Computed values

1. Fe$_7$Pt$_8$Ni in Cmmm, No. 65: PBEsol average volume per atom 13 Å^3/atom
2. zinc germanium nitride in P2$_1$/c, No. 14: PBEsol average volume per atom 12 Å^3/atom; vs experimental value: ZnGeN2 (Pna21): volume = 11.40 Å³/atom (diffraction)